DFT results

r2SCAN gives orthorhombic Mn₂CoB₂ (Cmmm) a compression modulus of 220 GPa.

r2SCAN predicts that rhombohedral Ti₄C₃N (R-3m) (spin-orbit: if heavy) has a r2SCAN resistivity of a square wire of width 8 nm at 300 K, including any spin-orbit correction of 30.5 μΩ cm.

Boltzmann equation in the hybrid HSE06 gives monoclinic Sc₂GeTe₄ (C2/m) a relative weight of the Wigner coherence term in κ_lat at 300 K (BTE with the HSE06 hybrid functional) of 21.82 %, a κph anisotropy ratio (max/min, 300 K, HSE06-BTE) of 1.34, a phonon thermal conductivity κph at 300 K in the direction of poorest heat conduction, calculated with HSE06 of 0.78 W m-1 K-1, a mode-averaged relative phonon linewidth ⟨Γ/ω⟩ (HSE06 + BTE, 300 K) of 6.59 % and a direction-averaged lattice thermal conductivity κ_lat at 300 K from the HSE06 phonon BTE of 0.89 W m-1 K-1.

r2SCAN gives BiPt2Te3 (P-3m1) a ΔEf of -0.40 eV atom⁻¹.

Experimentally, TaTe2 (C2/m) has a density of 9.4 g/cm³. LDA gives hexagonal TaTe₂ (P6₃/mmc) a crystal density of 9.52 g/cm3, an energy above the convex hull of competing phases of 50 meV atom⁻¹ and a total DOS at the Fermi energy of 1.14 per eV per atom.

r2SCAN gives orthorhombic BiVO₄ (Pbcn) a calculated smallest direct gap of 2.85 eV.

r2SCAN predicts that AlGeO3 (P-31m) has a calculated VBM–CBM gap of 4.10 eV.

Experimentally, AuI (P42/ncm) has a density of 8.25 g/cm³ (tetragonal) and a cohesive energy of 117.4 kcal/mol (298 K). r2SCAN+rVV10 gives AuI (P42/ncm) a crystal density of 8.43 g/cm3, an energy above the convex hull of competing phases of 4 meV atom⁻¹ and a cohesive energy per atom of 2.66 eV atom⁻¹.

HSE06 predicts that orthorhombic NdGaO₃ (Pnma) has a ΔEf of -2.76 eV atom⁻¹.

r2SCAN predicts that Gd7Ni2Te2 (Imm2) has a r2SCAN BTE mean free path Λ50 at 50% thermal conductivity accumulation at 300 K of 20.9 nm and a four-phonon (4ph) share of scattering among the phonons responsible for heat transport at 300 K from the Peierls–Boltzmann equation in r2SCAN of 4.7 %.

HSE06 with spin-orbit coupling where it matters, averaged at 300 K, over all directions gives Ca2LaRuO6 (Pc) (remark: without spin-orbit coupling) an average hole effective mass (HSE06) of 4.46 m₀.

r2SCAN with independent particles and HSE06's gap gives orthorhombic Ag₂SnSeS₂ (Cmc2₁) (gap: HSE06, wavelength: 589, thickness: 500) a polarization anisotropy of the absorption onset of 0.20 eV, an α(589 nm) of 12.75 per μm, a photovoltaic efficiency limit for an absorber thickness of 500 nm of 31.0 % and an IPA optical dielectric constant of 7.62.

As measured, Co (Fm-3m) has a saturation magnetisation of 1.759 T (γ). As measured, Co (cubic close-packed (fcc), nanocrystalline, Fm-3m) has an ordered moment of 1.8 μB (film, 21.6 nm, for Co, 300 K, SQUID magnetometry). r2SCAN predicts that cubic Co (Fm-3m) has a maximum atomic magnetic moment μ_max of 1.95 μ_B, a magnetization of 1.98 T, an absolute DOS spin polarization at EF of 59 % and a lowest energy among non-FM spin configurations, referenced to FM of 267 meV per magnetic atom.

r2SCAN predicts that the (110) surface of Pb2PtO6 (P42/mnm) has a work function φ of 6.68 eV.

r2SCAN+U gives tetragonal LiNiCoF₆ (P4₂nm) a ΔEf of -2.45 eV atom⁻¹.

r2SCAN predicts that rhombohedral V₃N₂ (R-3c) has a V/N of 9.7 Å³ per atom.